Simulation summary

B12PSb [R3m] / PBEsol / volume: 9 Å³ per atom
SbTeY2 [R-3m] / PET-OMat-S (machine-learned potential) / volume: 30 Å³ per atom
BaSn2Sr3Te6 [P1] / HSE06 / volume: 38 Å³ per atom
Cu3Ge (tricopper germanide) [Pm-3m] / r2SCAN / volume: 12 Å³ per atom
VRu2Ga [Fm-3m] / PET-MAD-S 1.6 (machine-learned potential) / volume: 13 Å³ per atom
Rh4CuAl5 [P4/mmm] / r2SCAN / volume: 13 Å³ per atom
Al4IrPt2 [C2/m] / HSEsol / volume: 15 Å³ per atom
Ba5In2Zn [Pbam] / PBEsol / volume: 39 Å³ per atom
Ga2PSb [P3m1] / PBEsol / volume: 24 Å³ per atom
CsHg2Se4Tl [I222] / LAK / volume: 37 Å³ per atom
FeMn3 [P6_3/mmc] / PBEsol / volume: 10 Å³ per atom
Al2In2PSb3 [Cm] / r2SCAN / volume: 30 Å³ per atom
AlCo6Mg3Si2 [Immm] / r2SCAN / volume: 11 Å³ per atom
CsKO4Pt2 [Amm2] / PBEsol / volume: 23 Å³ per atom
SrI2 (strontium diiodide) [Pbca] / r²SCAN+D3(BJ)-ATM / volume: 42 Å³ per atom [experiment: volume 41.45 Å³/atom (diffraction)]
H3NaO2 [Pbca] / rVV10 (remark: doubtful: it relaxed to a cell whose proportions differ from the given one's by over 8%) / volume: 9 Å³ per atom
C2HfTa3 [C2/m] / PET-OMAD-S (machine-learned potential) / volume: 14 Å³ per atom
CeO (cerium monoxide) [Fm-3m] / r2SCAN / volume: 15 Å³ per atom
Sr2ZnWO6 (strontium zinc tungstate) [I4/m] / PET-OMat-S+D3(BJ) (machine-learned potential) / volume: 13 Å³ per atom [experiment: Sr2ZnWO6 (Fm-3m): volume 12.59 Å³/atom (diffraction)]
Ti2ZrMoTe8 [P2/m] / rVV10 (remark: not the ground state) / volume: 28 Å³ per atom
Ge2HfNi4Si2Zr2 [Immm] / PBEsol / volume: 14 Å³ per atom
Br3ClCs2Mg [Immm] / HSE06 / volume: 36 Å³ per atom
Al3CoSc2 [P6_3/mmc] / PBEsol / volume: 16 Å³ per atom
BrCl5KNa2Y [P1] / PBEsol / volume: 28 Å³ per atom
AuGeLaZn2 [I4mm] / PET-OMat-S (machine-learned potential) / volume: 21 Å³ per atom
Al4Co8ScZr3 [Pm-3m] / HSE12s (remark: doubtful) / volume: 16 Å³ per atom
Fe5Ga [C2/m] / PBEsol / volume: 11 Å³ per atom
Ag2BaS4V [I222] / PBEsol / volume: 22 Å³ per atom
LaLuO3 (lanthanum lutetium oxide) [R-3] / PBEsol / volume: 15 Å³ per atom
FH7Lu8O8 [R3m] / SevenNet-l3i5 (machine-learned potential) / volume: 12 Å³ per atom
Ca2Cr3O8 [C2/m] / PET-OMat-S (machine-learned potential) / volume: 12 Å³ per atom
monoclinic aluminum orthoniobate / HSE06 / volume: 12 Å³ per atom